Calculated properties

GGA-PBE predicts that GeSi5 (#156) (at 1 GPa) has an average volume per atom of 20.7 Å³ per atom. PBE+D3(BJ) predicts that HfVSSe3 (#156) (spins alternating (10-10) planes) has an average volume per atom of 20.7 Å³ per atom. SevenNet-l3i5 (machine-learned potential) predicts that RuLaBa2O6 (#148) has an average volume per atom of 16.1 Å³ per atom. In experiments on RuLaBa2O6 (P-1), the volume is 15.59 Å³/atom (diffraction). PET-MAD-S 1.6 (machine-learned potential) predicts that PbGeSi14 (#111) (+0.8% uniaxial strain along [001]) has an average volume per atom of 21.4 Å³ per atom. MACE-MPA-0 (machine-learned potential) predicts that PbSi5C3Ge3 (P3m1) has an average volume per atom of 16.2 Å³ per atom. GGA-PBEsol predicts that ordered W0.75Mo0.25O3 (#107) (+2.4% biaxial strain in the (001) plane) has an average volume per atom of 14.4 Å³ per atom. PET-MAD-S 1.6 (machine-learned potential) gives CuAu-type In0.5Ga0.5As (+1.5% uniaxial strain along [110]) an average volume per atom of 25.7 Å³ per atom. MEAM (force field) gives Co (Fm-3m) (+1% biaxial strain in the (110) plane) an average volume per atom of 11.2 Å³ per atom. In experiments on unstrained Co (Fm-3m), the volume is 11.13 Å³/atom (diffraction). MACE-MPA-0 (machine-learned potential) predicts that InCuCo (#156) (+0.5% biaxial strain in the (0001) plane) has an average volume per atom of 14.5 Å³ per atom. GGA-PBEsol predicts that IrTaO4 (#14) (at 20 GPa) has an average volume per atom of 9.6 Å³ per atom. CHGNet 0.3.0 (machine-learned potential) predicts that antifluorite SnMg2 (#225) (at 1 GPa) has an average volume per atom of 25.7 Å³ per atom. Experimentally, SnMg2 (Fm-3m) at ambient pressure has a volume of 25.80 Å³/atom (diffraction). PBE+U gives Zn3Eu3Sb4 (#220) an average volume per atom of 26.5 Å³ per atom. GGA-PBE gives ordered Si0.5Sn0.5 (#51) (+1.5% biaxial strain in the (001) plane) an average volume per atom of 28.2 Å³ per atom. GFN1-xTB (tight binding) predicts that Si5C3 (Pm) has an average volume per atom of 13.8 Å³ per atom. GFN1-xTB (tight binding) predicts that WMoS3Se (Cm) (-1.5% biaxial strain in the (100) plane) (remark: doubtful: it relaxed to a cell whose proportions differ from the given one's by over 8%) has an average volume per atom of 17.1 Å³ per atom. GGA-PBEsol gives PbBa (#63) an average volume per atom of 40.2 Å³ per atom. GGA-PBEsol gives ordered InP0.5As0.5 (#156) an average volume per atom of 26.7 Å³ per atom. GGA-PBEsol gives NiFe2Mn (#12) (+2% biaxial strain in the (001) plane) (remark: doubtful) an average volume per atom of 10.6 Å³ per atom. GGA-PBE predicts that SrTiO3 (P63/mmc) (+2.4% biaxial strain in the (0001) plane) has an average volume per atom of 13.1 Å³ per atom. Experiment gives unstrained SrTiO3 (Pm-3m) a volume of 11.91 Å³/atom (diffraction). LDA predicts that Ti2CSn MAX phase (#194) has an average volume per atom of 14.2 Å³ per atom. r²SCAN+rVV10 predicts that ordered In0.75Ga0.25Se0.75S0.25 (#156) (at 2 GPa) has an average volume per atom of 25.9 Å³ per atom. Tersoff (force field) predicts that zinc-blende GaN (F-43m) (+1.5% uniaxial strain along [001]) has an average volume per atom of 11.4 Å³ per atom. As measured, unstrained GaN (P63mc) has a volume of 11.52 Å³/atom (diffraction). PBE+rVV10L predicts that Ru3Co (Imm2) (-1.5% uniaxial strain along [010]) has an average volume per atom of 12.8 Å³ per atom. LDA gives IrNiSi (F-43m) an average volume per atom of 13.5 Å³ per atom.